Task: estimate the DFT-LDA result for SrLaPSe [R3m] (+0.8% biaxial strain in the (0001) plane).
Answer: calculated smallest direct gap 1.157 eV

Experimentally, ZnO (P63mc) has a band gap of 3.37 eV (powder, 10 K, photoluminescence).
Q: What does DFT (PBEsol) give for ZnO [R3m]?
A: The calculated smallest direct gap is 0.642 eV.